TASK gives a neutral O vacancy (next to 3 Mg and 1 Sn) in Mg2Sn2GeO8 (space group C2/m) (26-atom cell) a computed maximum bandgap in the neighbourhood of the Fermi energy of 3.029 eV and a computed occupied-unoccupied gap of 3.029 eV. HSE gives Ga replacing Si (site 2 of 2) in MgBeSi2As4 (space group I-4) (site fraction 1/10) a computed maximum bandgap in the neighbourhood of the Fermi energy of 1.779 eV and a computed occupied-unoccupied gap of 0.000 eV. r²SCAN gives Ga replacing Mg in BaMgH4 (space group Cmcm) (site fraction 1/8) a computed maximum bandgap in the neighbourhood of the Fermi energy of 2.138 eV and a computed occupied-unoccupied gap of 0.000 eV. HSE gives In4GaNAs4 (space group I-4) a computed maximum bandgap in the neighbourhood of the Fermi energy of 0.353 eV and a computed occupied-unoccupied gap of 0.353 eV. AM05 gives Na replacing Ca in CaSc2O4 (space group Cmcm) (site fraction 1/6) a computed maximum bandgap in the neighbourhood of the Fermi energy of 2.860 eV and a computed occupied-unoccupied gap of 0.000 eV. HSE gives As replacing N (site 1 of 2) in IrN2 (space group P2_1/c) (site fraction 1/32) a computed maximum bandgap in the neighbourhood of the Fermi energy of 0.892 eV and a computed occupied-unoccupied gap of 0.892 eV. HSE gives BaBe2ZnB2O6F2 (space group P-3) a computed maximum bandgap in the neighbourhood of the Fermi energy of 7.266 eV and a computed occupied-unoccupied gap of 7.266 eV. Measurements on CuBS2 (I-42d) find a band gap of 3.61 eV (powder, UV-Vis diffuse reflectance). LDA gives CuBS2 (space group I-42d) a computed maximum bandgap in the neighbourhood of the Fermi energy of 1.639 eV and a computed occupied-unoccupied gap of 1.639 eV. GGA-PBEsol predicts that In replacing Si (site 2 of 2) in Hf3Si3N8 (space group C2) (site fraction 1/6) has a computed maximum bandgap in the neighbourhood of the Fermi energy of 2.040 eV and a computed occupied-unoccupied gap of 0.000 eV. HSE predicts that Se replacing P (next to 4 Al) in ordered In0.2Al0.8P (space group I-4) (site fraction 1/15) has a computed maximum bandgap in the neighbourhood of the Fermi energy of 2.338 eV and a computed occupied-unoccupied gap of 0.000 eV. HSE predicts that LiNbIrAl (space group F-43m) has a computed maximum bandgap in the neighbourhood of the Fermi energy of 0.642 eV and a computed occupied-unoccupied gap of 0.642 eV. As measured, Ba2In2O5 (Ima2) has an optical gap of 2.94 eV (at an unstated temperature, by diffuse reflectance spectroscopy, on a polycrystal). HSE gives Si replacing In (6-fold site) in brownmillerite Ba2In2O5 (site fraction 1/8) a computed maximum bandgap in the neighbourhood of the Fermi energy of 1.808 eV and a computed occupied-unoccupied gap of 0.000 eV. r²SCAN gives S substituting for O (site 2 of 3) in SrHfV2O8 (space group C2/m) (1 in 32) a computed maximum bandgap in the neighbourhood of the Fermi energy of 2.815 eV and a computed occupied-unoccupied gap of 2.815 eV. LDA gives a neutral vacancy on the Zn sublattice (site 4 of 4) in ordered ZnS0.75Te0.25 (space group R3m) (32 atoms per supercell) (remark: doubtful) a computed maximum bandgap in the neighbourhood of the Fermi energy of 0.867 eV. HSE predicts that InGaPAs (space group Pmm2) has a computed maximum bandgap in the neighbourhood of the Fermi energy of 1.140 eV and a computed occupied-unoccupied gap of 1.140 eV. In the lab, LaVO4 (P21/c) shows an optical gap of 3.4 eV (roughly, from a Tauc plot that assumes an indirect gap, at room temperature, by diffuse reflectance, on a polycrystal). DD-RSH-CAM predicts that Sb replacing vanadium in tetragonal LaVO4 (space group I4_1/amd) (site fraction 1/6) has a computed maximum bandgap in the neighbourhood of the Fermi energy of 6.226 eV and a computed occupied-unoccupied gap of 6.226 eV. HSE predicts that I replacing Se (site 2 of 3) in ZnIn2SSe3 (space group P1) (site fraction 1/15) has a computed maximum bandgap in the neighbourhood of the Fermi energy of 1.952 eV and a computed occupied-unoccupied gap of 0.000 eV. r²SCAN gives a neutral S-on-Ag antisite defect in Sc2Ag2SnS6 (space group C2/m) (33 atoms per supercell) a computed maximum bandgap in the neighbourhood of the Fermi energy of 0.818 eV and a computed occupied-unoccupied gap of 0.000 eV. HSE predicts that a neutral vacancy on the Fe sublattice in Ba2FeGe2O7 (space group P-42_1m) (48 atoms per supercell) has a computed maximum bandgap in the neighbourhood of the Fermi energy of 1.681 eV, a computed occupied-unoccupied gap of 0.927 eV, a net μ_spin per cell of 14 Bohr magnetons and a largest single-site spin moment (m_max) of 4.018 Bohr magnetons. GGA-PBEsol gives S replacing O (next to 3 Ca and 3 Sr) in SrCa2O3 (space group P-3m1) (site fraction 1/12) a computed maximum bandgap in the neighbourhood of the Fermi energy of 2.978 eV and a computed occupied-unoccupied gap of 2.978 eV. TPSSh predicts that Fe replacing Al in MgAl2O4 spinel (site fraction 1/16) has a computed maximum bandgap in the neighbourhood of the Fermi energy of 1.711 eV, a computed occupied-unoccupied gap of 1.711 eV, a net μ_spin per cell of 1 Bohr magnetons and a largest single-site spin moment (m_max) of 1.027 Bohr magnetons. Experimentally, Cd0.75Hg0.25Te (alloy, F-43m) has an optical gap of 1.03 eV (film, electrodeposited, annealed at 300 C, optical absorption). HSE gives a neutral vacancy on the Te sublattice (next to 3 Cd and 1 Hg) in ordered Cd0.75Hg0.25Te (space group Pmm2) (32 atoms per supercell) a computed maximum bandgap in the neighbourhood of the Fermi energy of 1.488 eV and a computed occupied-unoccupied gap of 1.488 eV. As measured, CrSi2 (P6222) has a band gap of 0.3 eV (approximate value). B1WC predicts that C40 CrSi2 has a computed maximum bandgap in the neighbourhood of the Fermi energy of 1.403 eV and a computed occupied-unoccupied gap of 1.403 eV. In experiments on undoped InGaO3 (β-Ga2O3 type, C2/m), the band gap is 3.3 eV (approximate). GGA-PBEsol predicts that Pb replacing In in InGaO3 II (25% Pb substitution) has a computed maximum bandgap in the neighbourhood of the Fermi energy of 0.372 eV and a computed occupied-unoccupied gap of 0.000 eV.